Simulation summary

r2SCAN+rVV10 gives the (01-12) surface plane of ordered HgSe<sub>0.8</sub>S<sub>0.2</sub> (space group #160) (a half layer of Hg termination above Se, Hg and S) a work function of 4.3 eV.
r2SCAN+U gives the (100) surface of Ba2CoSi2O7 (space group P-421m) (ending in O over Ba) an outer atoms move out from slab middle (O) of -0.07 Å.
r2SCAN gives the (10-10) surface plane of LaScGa<sub>2</sub>Al<sub>2</sub> (space group #164) (a half layer of LaSc termination above GaAl) a tensile surface stress averaged over directions of 0.9 N/m.
r2SCAN predicts that the (001) surface of Ti3CO2 (space group Fddd) (ending in Ti2CO over Ti2CO) has a work function of 3.0 eV.
HSE06 predicts that As on N's site next to Li on Ga's site in wurtzite GaN (space group P63mc) (remark: As_N–Li_Ga(+2) can rearrange into a lower defect; As_N–Li_Ga(+2) has rearranged away from the named sites; As_N–Li_Ga can rearrange into a lower defect) has a binding energy (positive if they attract) (As_N(+1) + Li_Ga(+1) → As_N–Li_Ga(+2)) of 3.78 eV.
r2SCAN with HSE06 band edges gives Zn<sub>As</sub> in SrZn<sub>2</sub>As<sub>2</sub> (space group #164) a transition level above valence band (-1/-2) of 0.97 eV and a transition level below conduction band (-1/-2) of 0.18 eV.
r2SCAN predicts that the (10-11) surface plane of In<sub>6</sub>WO<sub>12</sub> (space group #148) (InO<sub>2</sub> termination above In) has a surface energy of 1.2 J/m2.
DD-RSH-CAM gives F<sub>O</sub> in Au<sub>2</sub>(SeO<sub>3</sub>)<sub>2</sub>(SeO<sub>4</sub>) (space group #36) (on the 4a site, fractional coordinates 0, 0.29, 0.81) a transition level above valence band (+1/0) of 2.82 eV and a transition level below conduction band (+1/0) of 1.17 eV.
r2SCAN predicts that v<sub>O</sub> (q = 0) in Zn<sub>4</sub>InGaO<sub>7</sub> (space group #194) (lattice site 4e, (x, y, z) = (0, 0, 0.11), at the O-rich chemical potential) has a defect formation energy of 4.2 eV.
r2SCAN predicts that the (10-11) surface of Cr2GaN (space group P63/mmc) (ending in Cr over N) has a work function of 4.0 eV.
r2SCAN predicts that the (100) surface plane of CaAs<sub>2</sub> (space group #11) (Ca termination above As) has an outer atoms move out from slab middle (Ca) of -0.38 Å.
r2SCAN with HSE06 band edges predicts that Sn<sub>Bi</sub> in half-Heusler YPdBi (Δμ at the growth limit of lowest defect ΔH<sub>f</sub>) (remark: Its formation energy is below zero at every Fermi level, so either the crystal takes up this defect in bulk, or a competing phase that would limit it isn't listed) has a formation energy with Fermi level at valence band top (charge 0) of -0.29 eV and a formation energy with Fermi level at valence band top (charge -1) of -0.28 eV.
r2SCAN+U predicts that the (110) surface of Cd2Mn3O8 (space group C2/m) (ending in O over O and Cd, from the bulk band edges) has an ionization energy of 6.5 eV.
HSE06 predicts that the (100) surface plane of Sr<sub>8</sub>RhSi<sub>2</sub>O<sub>14</sub> (space group #5) (O termination above O and Sr, from the bulk band edges) has an ionization energy of 5.0 eV.
HSE06 predicts that the (001) surface plane of Sr<sub>5</sub>Mo<sub>2</sub>N<sub>7</sub> (space group #2) (Mo termination above N, from the bulk band edges) has an ionization energy of 4.0 eV.
r2SCAN gives the (011) surface plane of La<sub>5</sub>V<sub>3</sub>O<sub>7</sub>Se<sub>6</sub> (space group #59) (OSe termination above La) a tensile surface stress averaged over directions of 0.8 N/m.
r2SCAN+rVV10 predicts that the (110) surface plane of anti-Th3P4-type Tb<sub>4</sub>Bi<sub>3</sub> (Tb termination above Bi) has a work function of 3.3 eV.
r2SCAN gives the (100) surface plane of Al<sub>2</sub>SeO<sub>6</sub> (space group #58) (2 O termination above O) a surface energy of 1.2 J/m2.
HSE06 predicts that the (001) surface of Zn2SnGeP4 (space group I-4) (ending in half a plane of ZnSn over 2 P, from the bulk band edges) has an ionization energy of 4.9 eV.
r2SCAN gives the (001) surface plane of CaSi<sub>3</sub> (space group #139) (Ca termination above 4 Si) a work function of 3.2 eV.
r2SCAN predicts that the (100) surface plane of Ca<sub>3</sub>Zn<sub>4</sub>Si<sub>4</sub> (space group #71) (Ca<sub>3</sub>Zn<sub>4</sub>Si<sub>4</sub> termination above Ca<sub>3</sub>Zn<sub>4</sub>Si<sub>4</sub>) has a work function of 3.9 eV.
r2SCAN gives Sr<sub>2</sub>NiO<sub>4</sub> (space group #227) a magnetisation of 0.44 T and a spin polarisation at Fermi level of -100 %.
r2SCAN+rVV10 predicts that a neutral Zn vacancy in Mg2HgZn2Se5 (space group I-4m2) (Zn-rich) has a unrelaxed formation energy of 3.89 eV and a change of net moment of 0.0 μB.
Experiment gives CuGaO2 (R-3m) a volume of 11.32 Å³/atom (diffraction). r2SCAN predicts that delafossite CuGaO<sub>2</sub> (space group #166) has a volume of 11 Å³/atom.
r2SCAN+rVV10 predicts that CaAu<sub>2</sub>GeSe<sub>4</sub> (space group #23) has an exfoliation energy of 23.6 meV/Å², an exfoliation energy of 138 meV/atom, a layer ionisation energy of 6.14 eV and a layer electron affinity of 3.74 eV.
r2SCAN with HSE06 band edges gives v<sub>In</sub> in CuPt-type In<sub>0.5</sub>Ga<sub>0.5</sub>P (Δμ at the growth limit of lowest defect ΔH<sub>f</sub>) a formation energy with Fermi level at valence band top (charge +1) of 1.43 eV, a formation energy with Fermi level at valence band top (charge 0) of 2.57 eV, a formation energy with Fermi level at valence band top (charge -2) of 4.55 eV and a formation energy with Fermi level at valence band top (charge -3) of 5.69 eV.
r2SCAN predicts that a disordered solid solution of V<sub>5</sub>SSe<sub>3</sub> (space group #87) (remark: The cell didn't keep the structure that is given, since the atoms of one kind of site moved 0.16 Å together, so its values are those of a distorted form) has a mean lengths of the given structures bonds (V–S) of 2.52 Å and a mean lengths of the given structures bonds (V–Se) of 2.62 Å.
r2SCAN gives the Cl<sub>i</sub>-As<sub>Si</sub> complex in diamond cubic Si (space group #227) a metastable transition level above valence band (+2/+1) of 0.32 eV and a metastable transition level above valence band (+1/0) of 0.15 eV.
Experiment gives YFe2 (Fd-3m) a saturation moment per atom of 0.97 μB. r2SCAN predicts that C15 YFe2 (space group Fd-3m) has a net moment of 1.2 μB/atom.
r2SCAN predicts that the (001) surface plane of Y<sub>2</sub>PtS (space group #63) (Y<sub>2</sub>PtS termination above Y<sub>2</sub>PtS) has a surface energy of 1.3 J/m2.
r2SCAN+U predicts that the (001) surface plane of Ba<sub>2</sub>GdMoO<sub>6</sub> (space group #12) (O termination above 2 Ba, from the bulk band edges) has an ionization energy of 2.5 eV.
r2SCAN+rVV10 with HSE06 band edges predicts that v<sub>As</sub> in CdSnAsP (space group #24) has a unpaired electrons (charge 0) of 1 and a unpaired electrons (charge -1) of 0.00.